First-principles data

crystal	space group	case	method	remark	result	observed
RePtS2Te2	Imm2, No. 44	(110) surface, film thickness 5.1 Å	DFT-PBEsol	-	surface formation energy 0.42 J/m2	-
Zn4SeS3	P-43m, No. 215	-	DFT-PBEsol	-	mass density 4.532 g/cm3; average nearest-neighbor distance ⟨d_NN⟩ 2.341 Å; lattice parameter a 5.429 Å; mean interatomic distance between sulfur and its 4 nearest neighbouring atoms 2.331 Å	-
In3AlP4	Amm2	-	GW (G0W0 from PBEsol)	-	theoretical bandgap 1.47 eV	In3AlP4 (alloy, P63mc): band gap = 2.05 eV (nanostructure, 300 K, cathodoluminescence)
TaWAl10	P312, No. 149	neutral point defect Ta_Al (site 2 of 5), 36-atom simulation cell, with respect to the elemental phases	MS2	doubtful: it includes the strain energy of another functional's geometry	E_f -0.37 eV	-
Ca2ZnP2	I4/mmm	Ag substituting for Ca, 1 in 10	DFT-PBEsol	-	substitution energy 3.37 eV	-
ilmenite-type LiTaO3	R-3	(0001) surface, 19.3 Å film	MACE-MPA-0 (machine-learned potential)	-	surface formation energy 0.29 J/m2	-
gamma-Y2Si2O7	P21/c	-	PET-OMat-S+D3(BJ) (machine-learned potential)	-	cell volume per atom 13.0 Å³ per atom	Y2Si2O7 (C2/m): volume = 12.92 Å³/atom (280 K, diffraction)
B20 cobalt monosilicide	P213, No. 198	neutral point defect N_i, 32 atoms per supercell	DFT-PBEsol	-	theoretical E_gap (HOMO-LUMO) 0.000 eV	-
rock-salt yttrium monosulphide	Fm-3m, No. 225	(001) surface, film thickness 13.8 Å	LDA (VWN)	doubtful: it includes the strain energy of another functional's geometry	surface formation energy 0.81 J/m2	-
Hf2ZrSi3N8	P1, No. 1	neutral point defect Vac_N (site 1 of 8), 28-atom simulation cell, with respect to the elemental phases	DFT-PBE	doubtful: it includes the strain energy of another functional's geometry	E_f 3.60 eV	-
In4GaSb5	Imm2, No. 44	-	DFT-PBEsol	-	cell volume per atom 33.4 Å³ per atom	-
VTaC2	P4/mmm, No. 123	-	DFT-PBEsol	-	lattice parameter a 3.053 Å; unit-cell parameter c 4.301 Å; mass density 10.60 g/cm3; average nearest-neighbor distance ⟨d_NN⟩ 2.150 Å; shortest nearest-neighbor distance 2.150 Å	-